DFT results

HfNi7 [P-6m2], +1.2% shear strain between [1-100] and [0001] / PBEsol+DMFT / highest long-lived on-site d-electron moment in the paramagnetic (PM) phase: 0.276 μB / largest instantaneous d-shell moment m_inst: 1.048 μB / quasiparticle mass enhancement: 1.788
lithium orthoniobate (Li3NbO4) [No. 217] / HSE / volume per atom: 9.2 Å3/atom [experiment: volume = 9.30 Å³/atom (295 K, diffraction)]
Mn5Au3 [P4/mmm] / GGA-PBEsol (remark: not the ground state) / ρ_calc: 12.20 g/cm^3 / average nearest-neighbour interatomic distance: 2.671 angstrom / a: 2.865 angstrom / unit-cell edge length c: 14.35 angstrom / mean Mn-site bond distance (CN = 12): 2.746 angstrom
hafnium monoxide (HfO) [No. 189], -1% [11-20] uniaxial strain / HSE (remark: doubtful) / calculated band gap Eg: 0.45 eV
NiCo3Al4 [No. 123] / r²SCAN / DOS near EF (about ±0.2 eV): 0.546 states/eV per atom / Hill shear modulus: 92.35 GPa / modulus of elasticity (Hill average): 238.9 GPa / second-order elastic constant C11: 299.9 GPa / second-order elastic constant C12: 111.6 GPa / second-order elastic constant C13: 175.7 GPa
Mg2CoCuN2 [No. 47] / GGA-PBEsol / calculated band gap Eg: 0.00 eV
K2PbGe2Te4 [No. 12] / r²SCAN / electron effective mass: 0.22 m_e
CuAl2-type dichromium boride, -1% [001] uniaxial strain / SevenNet-0 (machine-learned potential) / energy difference ΔE with respect to the unstrained lattice: 0.713 meV/atom / tension-positive uniaxial stress: -2.497 GPa